Calculated properties

NdInOSe2 in P4/nmm, tetragonal, at p = 4.5 GPa by BEEF-vdW → computed band gap 0.0 eV
Ga4SnSb2S in I-42m, tetragonal, lattice fixed to that of Ga4SnSb2Se by HSE06 → computed band gap 0.5 eV
AuAgIn in P4/nmm by PBEsol → computed band gap 0.0 eV
Cs2KLaF6 in Fm-3m, cubic by PBE0 → computed band gap 8.8 eV
WAl in P63/mmc, hexagonal, lattice fixed to that of TaAl by optB88-vdW → computed band gap 0.0 eV
cubic perovskite YAlO3 in Pm-3m by HSE06 → computed band gap 4.4 eV
PtSnSeS2 in C2/m, monoclinic, -2.25% (010) biaxial strain, out-of-plane dimension fixed by optB88-vdW → computed band gap 0.9 eV
RbKCaH4 in I4mm, tetragonal, under +5.4% shear between [001] and [100] by BEEF-vdW → computed band gap 3.5 eV
RuCu3 in Pmmm, orthorhombic by HSE06 → computed band gap 0.0 eV
SrSn2N2 in R-3m, rhombohedral, lattice fixed to that of CaSn2N2 by HSE06+D3(BJ) → computed band gap 1.4 eV
InGaBP3 in P63mc by HSE06 → computed band gap 0.7 eV
PdPtSn2S8 in P-1, triclinic, +3.6% isotropic strain within the (100) plane by r2SCAN0 → computed band gap 1.6 eV
TaNb2Si2C5 in P3m1 by HSEsol → computed band gap 0.0 eV
InAl3PAs3 in Pmm2, -3% uniaxial strain along [010] by DD-r2SCANH → computed band gap 1.9 eV
rubidium cadmium trichloride (RbCdCl3) in P63/mmc, hexagonal, -1.5% isotropic strain within the (10-10) plane by HSE06 → computed band gap 4.9 eV
Pt7Ni2 in P-31m, trigonal, +2.4% isotropic strain within the (11-20) plane by EV93 → computed band gap 0.0 eV
VTa3 in P4/mmm, on the lattice of VW3 by HSE12 → computed band gap 0.0 eV
La2Br4ICl in Amm2, orthorhombic by DD-RSH-CAM+SOC → computed band gap 4.2 eV
Hg3CdS2Se2 in Cmm2, on the lattice of Hg3ZnS2Se2 by HSE06 → computed band gap 0.6 eV
PbSi3O8 in P2/m by r2SCAN+D3(BJ) → computed band gap 1.8 eV
MgPbP2O8 in C2/m, monoclinic, lattice fixed to that of MgSnP2O8 by HSE06 → computed band gap 2.9 eV
copper(II) sulphide (CuS) in Pmmn, orthorhombic by HSE06+D3(BJ) → computed band gap 0.0 eV
BeZn4Se5 in I-4, tetragonal by MS2 → computed band gap 2.2 eV
NaInTe2 in P-4m2, tetragonal by PBEsol → computed band gap 0.6 eV
LaPtI in P-3m1, trigonal, +2.25% isotropic strain within the (0001) plane by r2SCAN+D3(BJ) → computed band gap 1.1 eV
ZrWPtS6 in P3m1, trigonal by LDA → computed band gap 0.0 eV
RbLiZrF6 in P312, trigonal by B3PW91 → computed band gap 9.6 eV
BaPtSn2 in R-3m, rhombohedral by r²SCAN → computed band gap 0.0 eV
MgZnO2 in P3m1, trigonal, +1.5% [0001] uniaxial strain by M06-2X → computed band gap 6.8 eV; vs expt.: MgZnO2 (alloy, P63mc): band gap = 4.5 eV (film)
YRhS in F-43m, cubic by HSE06 → computed band gap 0.3 eV
TiTa2NbC2 in Pm, monoclinic by HISS → computed band gap 0.0 eV
Ca2OTe in P4/nmm, tetragonal by revPBE0 → computed band gap 3.5 eV